Crystal	Space group	System	Method	Remark	Highest zone-center phonon frequency [cm⁻¹]	measured
CdTl4P4S	R3m	-	SevenNet-l3i5 (machine-learned potential)	without LO-TO splitting	305	-
NbRu2	P63/mmc	-	PBEsol	without LO-TO splitting	233	-
gamma''-NbNi3	-	[110] axis strained uniaxially by -0.5%	PBEsol	without LO-TO splitting	251	-
Mg2CdO3	C2/c	-	r2SCAN	without LO-TO splitting	569	-
ilmenite CdSnO3	R-3	-	r2SCAN	without LO-TO splitting	623	-
WPd2Ag	P4/mmm	ε_biax = +0.75% in the (001) plane	HSE06	without LO-TO splitting	213	-
Pb3SnO6	R-3	-	r2SCAN	without LO-TO splitting	667	-
TlSbF6	R-3m	[1-100], [11-20] shear strain component = +1.5%	PBEsol	without LO-TO splitting	604	-
MoPt2-type WPt2	-	ε_biax = +3% in the (001) plane	HSE06	without LO-TO splitting	193	-
NaAlSe2S	Cm	-	SG4	without LO-TO splitting	431	-
Ba2Zn4Al2SiGe	Amm2	-2.25% uniaxial strain along [001], other dimensions held	r2SCAN	without LO-TO splitting	346	-
Ag2InAlTe4	I-4	-	PBEsol	without LO-TO splitting	296	-
In3Ga2N4As	R3m	[0001] axis strained uniaxially by +0.75%	PET-OMAD-S (machine-learned potential)	without LO-TO splitting	643	-
α-V2O5	-	(100)-plane biaxial strain: +3%, cell clamped out of plane	r2SCAN+D3(BJ)	without LO-TO splitting	1049	unstrained V2O5 (layered V2O5 (PDF 41-1426), Pmmn): highest zone-centre phonon = 996 cm⁻¹ (powder, operando Raman spectroscopy)
FeGa	Pm-3m	-	r2SCAN	without LO-TO splitting	241	-
Mg3N2	P63/mmc	-1.5% biaxial strain in the (0001) plane	PBEsol	without LO-TO splitting	670	-
cubic Hf3N4	I-43d	-3% uniaxial strain along [110]	HISS	without LO-TO splitting	747	-
Fe3Rh4Ge	P4/mmm	under 8 GPa	HSE06	without LO-TO splitting	298	-
RbYIn2F6	R3	under 1.5 GPa	PET-OMat-S (machine-learned potential)	without LO-TO splitting	441	-
NiAu4Ag	P4/mmm	[100], [001] shear strain component = +4.5%	EAM (force field)	without LO-TO splitting	197	-
InAlN2	R3m	-	r2SCAN	without LO-TO splitting	736	-
V4IrAu	P4/mmm	-	r2SCAN	without LO-TO splitting	291	-
gamma-CuTi-type TiAg	-	[110] axis strained uniaxially by +2.4%	BEEF-vdW	without LO-TO splitting	293	-
CdAlAsSe	R3m	-	PET-OMAD-S (machine-learned potential)	without LO-TO splitting	340	-